revTPSS gives RuNiGeSi (P4mm) (remark: doubtful: it includes the strain energy of another functional's geometry) a formation energy of -0.42 eV/atom.
DFT (PBE) gives rhombohedral lanthanum ferrite (R$\bar{3}$c) (spins ferromagnetic) a formation energy of -2.35 eV/atom. In the lab, LaFeO3 (Pnma) shows a formation enthalpy of -2.801 eV/atom (compiled experimental thermochemistry).
r2SCAN+D3(BJ) predicts that platinum diarsenide (P$\bar{3}$m1) has a formation energy of -0.22 eV/atom. In the lab, PtAs2 (Pa-3) shows a formation enthalpy of -0.607 eV per atom (give or take 0.051, at 298 K, from decomposition pressures by torsion effusion).
DFT (PBEsol) predicts that RuCoNiGe$_6$ (C2/m) has a formation energy of -0.18 eV/atom.
PET-MAD-S 1.6 (machine-learned potential) gives TiMoC (P31m) a formation energy of -0.58 eV/atom.
DFT (PBE) gives PtNiSi$_2$ (Pm) (remark: doubtful: it includes the strain energy of another functional's geometry) a formation energy of -0.56 eV/atom.
r2SCAN+D3(BJ) gives Sn$_5$ZnO$_6$ (P4mm) a formation energy of -1.38 eV/atom.
DFT (PBEsol) predicts that tetragonal ScCsRb2F6 (I4/m) has a formation energy of -3.27 eV/atom.
DFT (PBE) gives AuFeTe$_2$ (P$\bar{3}$m1) a formation energy of 0.07 eV/atom.
DFT (PBEsol) predicts that PtGe3SSe3 (R3m) (remark: doubtful: it includes the strain energy of another functional's geometry) has a formation energy of -0.17 eV/atom.
DFT (PBEsol) gives HfZr$_2$S$_6$ (P$\bar{3}$m1) a formation energy of -1.37 eV/atom.
DFT (PBEsol) predicts that ordered PbGe$_{1.5}$Si$_{3.5}$ (Cm) has a formation energy of 0.19 eV/atom.
DFT (PBE) predicts that Al6N5As (Cm) has a formation energy of -1.14 eV/atom.
DFT (r2SCAN) gives CdMgSSe (R3m) (remark: doubtful: it includes the strain energy of another functional's geometry) a formation energy of -1.16 eV/atom.
SevenNet-0 (machine-learned potential) gives HfGe$_2$SiO$_8$ (Pmmm) a formation energy of -2.25 eV/atom.
SevenNet-0 (machine-learned potential) gives MgSn$_3$Zn$_2$O$_6$ (P3m1) a formation energy of -1.39 eV/atom.
SevenNet-l3i5 (machine-learned potential) predicts that MgCd$_3$ZnTe$_5$ (Cm) has a formation energy of -0.55 eV/atom.
DFT (PBE) predicts that In$_3$SbSeTe$_5$ (Cm) has a formation energy of -0.27 eV/atom.
DFT (r2SCAN) predicts that MgZn$_2$O$_3$ (P6$_3$mc) has a formation energy of -2.04 eV/atom.
PBE+D3 gives Zn2SSe (R3m) (remark: doubtful: it includes the strain energy of another functional's geometry) a formation energy of -0.78 eV/atom.
DFT (PBE) predicts that RuFe (Pm-3m) has a formation energy of 0.18 eV/atom.
PET-OMAD-S (machine-learned potential) gives TiSiC2 (R3m) a formation energy of -0.07 eV/atom.
DFT (PBE) predicts that manganese aluminum boride MAB phase has a formation energy of -0.48 eV/atom.
DFT (r2SCAN) gives Ba$_2$Rh$_2$N$_3$F$_3$ (Fmm2) (remark: doubtful: it includes the strain energy of another functional's geometry) a formation energy of -1.40 eV/atom.
SevenNet-0 (machine-learned potential) predicts that MgScB$_4$ (Pmmm) has a formation energy of -0.54 eV/atom.
DFT (PBEsol) predicts that Co$_5$Pd$_2$ (C2/m) has a formation energy of 0.06 eV/atom.
PBE+D3 gives InAl$_2$NP$_2$ (I$\bar{4}$m2) (remark: doubtful: it includes the strain energy of another functional's geometry) a formation energy of -0.49 eV/atom.
PBE+D3(BJ) predicts that CdO (Fm-3m) has a formation energy of -1.08 eV/atom. Experimentally, it has a formation enthalpy of -61.7 kcal/mol, or -1.34 eV/atom (monteponite, 298 K).
DFT (r2SCAN) predicts that Fe$_4$Se$_3$F$_5$ (Cmcm) (remark: not the ground state; doubtful: it includes the strain energy of another functional's geometry) has a formation energy of -1.39 eV/atom.
r2SCAN+D3(BJ) predicts that Hg$_4$Ga$_4$SSe$_7$ (P3m1) has a formation energy of -0.22 eV/atom.
revTPSS gives ordered Ba$_{0.5}$Sr$_{0.5}$Au$_5$ (P6/mmm) (remark: doubtful: it includes the strain energy of another functional's geometry) a formation energy of -0.37 eV/atom.
MACE-MPA-0 (machine-learned potential) gives CsBiO$_2$ (P4mm) a formation energy of -1.24 eV/atom.